| compound | symmetry | system | functional | remark | result | expt. |
|---|---|---|---|---|---|---|
| WCoIr | Imma | - | PET-OMat-S (machine-learned potential) | - | formation energy 0.04 eV/atom | - |
| VZrC2 | P4/mmm | N incorporated on the C sublattice (next to 4 V and 2 Zr), 1 in 16 | DFT (PBE) | - | density of states within about 0.4 eV of the Fermi level 0.399 states/eV per atom | - |
| Al10Cu4Ru | R-3m | Cd incorporated on the Al sublattice (site 5 of 5), 10% Cd | DFT (PBEsol) | - | density of states within about 0.4 eV of the Fermi level 0.344 states/eV per atom | - |
| ordered GaP0.5As0.5 | R3m | - | DFT (PBEsol) | - | lattice constant a 3.924 Å; lattice constant c 38.41 Å | - |
| InGaAlP3 | Imm2 | (010) surface, 4.0 Å film | DFT (PBEsol) | - | ionization energy 5.57 eV | - |
| BiSb3S2Te4(010) | Cm | 4.2 Å film | DFT-LDA | - | ionization energy 4.89 eV | - |
| ε-FeSi-type NiSi(001) | - | 4.5 Å film | r2SCAN meta-GGA | - | work function 4.79 eV | NiSi (Pnma): work function = 4.7 eV |
| orthorhombic Ca3NAs(001) | - | 10.0 Å film | DFT (PBEsol) | - | mean distance to the nearest neighbour 2.452 Å; distance between the film's outermost nuclei 8.935 Å; shortest distance between two atoms 2.207 Å | - |
| rocksalt KF(001) | - | 5.3 Å film | DFT (PBE) | doubtful: it includes the strain energy of another functional's geometry | surface energy 0.15 J/m2 | - |
| BN | P-6m2 | two-dimensional (2D) nanosheet, 2 layers | HSE06 hybrid DFT | doubtful | electron affinity 0.86 eV | BN (cubic, F-43m): electron affinity = -0.3 eV |
| BiNa3O4 | P2/c | - | DFT (PBE) | - | volume 13.7 Å³/atom | volume = 13.08 Å³/atom (diffraction) |
| SnO | Pmn21 | - | DFT-LDA | - | mean electron effective mass 0.30 m_e | - |
| δ-GaSe | P63mc | - | PBE+D4 | - | formation energy -0.56 eV/atom | GaSe (phase not stated): formation enthalpy = -161.2 kJ/mol, or -0.8354 eV/atom |
| Sn3PbO4 | Pmm2 | two-dimensional (2D) nanosheet, 2 layers | PBE+D3(BJ) | - | mean distance to the nearest neighbour 2.230 Å; height between the outermost atoms 7.354 Å; mean spacing of the layers 4.918 Å | - |
| Mg2Zn2SeTe3 | Pm | - | B3LYP | - | computed band gap 2.13 eV | - |
| NiPt2CoSi2 | R3m | - | DFT-LDA | - | density of states within about 0.2 eV of the Fermi level 0.351 states/eV per atom | - |
| Ca2P(11-20) | R-3m | 14.6 Å film | DFT (PBE) | - | density of states within about 0.2 eV of the Fermi level 0.496 states/eV per atom | - |
| AlSi2TaO8 | I-4m2 | neutral Si vacancy (site 2 of 2), 24-atom cell, from the pure elements | LAK | doubtful: it includes the strain energy of another functional's geometry | formation energy 11.69 eV | - |
| TaTe2 | P63/mmc | As incorporated on the Te sublattice, 1 in 16 | PBE+D3(BJ) | doubtful: the cells may differ in a second way, such as a distortion that only some of them made, so their differences needn't come from the stated change | substitution energy 0.58 eV | - |
| Mo5W2(001) | C2/m | 15.7 Å film | DFT (PBE) | - | surface energy 3.16 J/m2 | - |
| 2H-WSSe | - | two-dimensional (2D) nanosheet, 1 layer | DFT-LDA | - | mean electron effective mass 0.66 m_e | - |
| FeInO3 | R32 | - | DFT (PBE) | - | computed widest gap near the Fermi level 0.839 eV; computed gap between filled and empty levels 0.839 eV | - |
| ordered HfSn0.5Ge0.5O4 | Immm | neutral O vacancy (next to 2 Hf and 1 Sn), 36-atom cell, from the pure elements | DFT (PBEsol) | - | formation energy 4.53 eV | - |
| In3GaPSb3 | Amm2 | neutral In-on-Ga antisite, 32-atom cell, from the pure elements | PET-OMAD-S (machine-learned potential) | - | formation energy 0.21 eV | - |